r2SCAN gives BaPbV2O6 [P-6m2] a calculated smallest direct gap of 0.412 eV.
GW (G0W0@PBE) gives In3GaTeSe3 [P3m1] (+2% uniaxial strain along [11-20]) a calculated band gap of 0.63 eV.
r2SCAN predicts that orthorhombic AuAg2Bi2 intermetallic [Cmce, #64] (+1.2% biaxial strain in the (100) plane) has a longest distance from Ag to its first shell of neighbours of 3.012 Å and a strain normal to the (100) plane of -1.678 %.
GW (G0W0@PBEsol) predicts that HfSnO4 [Cmmm] (-2.4% uniaxial strain along [100]) has a calculated band gap of 4.19 eV.
Experimentally, GaN (P63mc) has a band gap of 3.4 eV (bulk). GW (G0W0@PBE) predicts that hexagonal gallium nitride [P6_3/mmc, #194] has a calculated band gap of 2.41 eV.
LDA predicts that tetragonal ScInN2 (scandium indium nitride) [P4/mmm, #123] has a lowest optical phonon at the zone centre (negative if imaginary) of 153.3 cm⁻¹.
r2SCAN predicts that cubic Mg3ZnSe4 (magnesium zinc selenide) [P-43m, #215] (on the lattice of ZnCd3Se4) has a hole mass (harmonic mean over directions) of 0.489 m_e, a shear modulus (Hill average) of 20.35 GPa, a Young's modulus (Hill average) of 52.07 GPa, an elastic constant C11 of 56.51 GPa and an elastic constant C12 of 30.73 GPa.
PBEsol gives InCuO [Cmme] (at 5 GPa) a volume of 14.7 Å³/atom.
HSEsol predicts that tetragonal ZnSnO2 (zinc tin oxide) [P4/nmm, #129] has a calculated smallest direct gap of 2.167 eV.
PET-OMat-S (machine-learned potential) predicts that tetragonal HfZr3O8 (hafnium zirconium oxide) [P-4m2, #115] (+1.6% uniaxial strain along [110]) has a volume of 11.6 Å³/atom.
r2SCAN+D3(BJ)-ATM predicts that trigonal GaBNP [P3m1, #156] has a volume of 11.7 Å³/atom.
BLYP predicts that orthorhombic Si2GeO6 [C222, #21] (-1.6% biaxial strain in the (001) plane) has a mean electron mass of 1.23 m_e.
As measured, Sr3Ti2O7 (I4/mmm) has a = 3.898, c = 20.341 Å (powder, 300 K, X-ray diffraction). PBEsol predicts that Ruddlesden–Popper Sr3Ti2O7 [I4/mmm] has a density of 5.098 g/cm³, a mean distance to the nearest neighbour of 2.103 Å, a lattice constant a of 3.890 Å, a lattice constant c of 20.25 Å and a mean distance from the Ti site to its 6 nearest neighbours of 1.952 Å.
CHGNet 0.3.0 (machine-learned potential) gives tetragonal barium carbide a volume of 23.7 Å³/atom.
PET-MAD-S 1.6 (machine-learned potential) predicts that Pt4Bi7Sb [R3] has a lowest optical phonon at the zone centre (negative if imaginary) of 42.76 cm⁻¹.
PET-OMAD-S+D3(BJ) (machine-learned potential) predicts that rhombohedral Na2TeCl3Br3 [R3m, #160] has a volume of 28.8 Å³/atom.